Computed values

## cubic perovskite barium ruthenate
r2SCAN results
remark: doubtful
largest spin moment on one atom: 1.299 μB

## AuFeOS (R3m), +2.4% biaxial strain in the (0001) plane, other dimensions held
rev-vdW-DF2 results
largest spin moment on one atom: 1.736 μB
energy relative to the unstrained cell: 11.63 meV/atom
mean in-plane stress, positive in tension: 5.177 GPa

## MnLi6Cl8 (Fm-3m)
HSEsol results
largest spin moment on one atom: 4.545 μB

## CdMnTe2 (Cm), +0.75% shear strain between [100] and [010]
HSEsol results
largest spin moment on one atom: 4.422 μB

## AlFeBi2O6 (R3), -1.5% uniaxial deformation along [0001]
PBE results
remark: not the ground state
largest spin moment on one atom: 4.133 μB

## Mn2KRb3F12 (P-4m2)
PBE+U results
largest spin moment on one atom: 2.970 μB

## Sn4RuV8Si2 (I-42m)
PBE results
largest spin moment on one atom: 0.000 μB

## Ge2VBiS5 (P3m1)
r2SCAN+rVV10 results
largest spin moment on one atom: 1.960 μB

## CoSrAsO5 (C2)
r2SCAN results
largest spin moment on one atom: 2.850 μB

## V2Se3Te, 2D sheet
r2SCAN results
largest spin moment on one atom: 1.206 μB

## VNa2Cs2O4 (C2/m)
r2SCAN results
largest spin moment on one atom: 0.900 μB

## V2TiTaO8 (Cm), (001) biaxial strain, ε = -1%
PBEsol results
largest spin moment on one atom: 1.020 μB
energy relative to the unstrained cell: 2.743 meV/atom
mean in-plane stress, positive in tension: -3.726 GPa

## ilmenite-type MnGeO3 (R-3), at 5 GPa
PBEsol results
largest spin moment on one atom: 4.361 μB
expt.: MnGeO3 (R-3) at ambient pressure: ordered moment 4.6 μB (for Mn, 4.2 K, time-of-flight neutron powder diffraction)

## SnEu2O4 (P42/ncm)
PBE+U results
largest spin moment on one atom: 6.730 μB

## Cs2Mn3ZrF12 (R-3m)
PBE+U results
largest spin moment on one atom: 4.670 μB

## CrTiO3 (R32), under biaxial strain of +3% in the (0001) plane, other dimensions fixed
PBE results
largest spin moment on one atom: 2.222 μB
energy relative to the unstrained cell: 23.65 meV/atom
mean in-plane stress, positive in tension: 11.84 GPa

## Zn3Co20C6 (Fm-3m)
PBE results
largest spin moment on one atom: 1.240 μB

## Mo2NiAg2O8 (P-1)
PBE+U results
largest spin moment on one atom: 1.810 μB

## FeRuO2F2 (C2/c)
PBE+U results
largest spin moment on one atom: 4.340 μB

## AlFeLa2O6 (R-3), (0001) biaxial strain, ε = +1%
PBE results
largest spin moment on one atom: 4.127 μB

## VSSe, 2D sheet
revPBE results
largest spin moment on one atom: 0.852 μB

## Sc2Mn2Fe2O9 (P21/c)
r2SCAN results
largest spin moment on one atom: 4.040 μB

## Li2MnV2O7 (Cmcm)
PBE+U results
largest spin moment on one atom: 4.610 μB

## TlNi5F12 (Cmmm)
r2SCAN results
largest spin moment on one atom: 1.760 μB

## FeMnSSe, 2D sheet, +2.4% in-plane uniaxial strain perpendicular to the shortest lattice vector
HSEsol results
remark: doubtful
largest spin moment on one atom: 3.903 μB

## SnMnCl6 (R3)
HSE06 results
largest spin moment on one atom: 4.545 μB

## Co3TaLi4O8 (R-3m), -4.5% uniaxial deformation along [0001]
r2SCAN+rVV10 results
largest spin moment on one atom: 2.799 μB

## Co3Mn4NaO12 (Im-3)
r2SCAN results
largest spin moment on one atom: 3.330 μB

## FeZnSSe (Cm), on the lattice of MnZnSSe
PBEsol results
largest spin moment on one atom: 3.193 μB

## Sr6Y2Cr4O15 (C2)
r2SCAN results
largest spin moment on one atom: 2.780 μB

## ZnEuSiSe4 (Ama2), under biaxial strain of +1% in the (010) plane, other dimensions fixed
LDA results
largest spin moment on one atom: 6.635 μB
energy relative to the unstrained cell: 1.115 meV/atom
mean in-plane stress, positive in tension: 0.838 GPa

## corundum vanadium trioxide, applied [0001]–[1-100] shear of +4.5%
PBEsol results
largest spin moment on one atom: 1.013 μB
energy relative to the unstrained cell: 9.829 meV/atom
shear stress: 7.328 GPa
expt.: unstrained V2O3 (R-3c): ordered moment 1.2 μB (for V)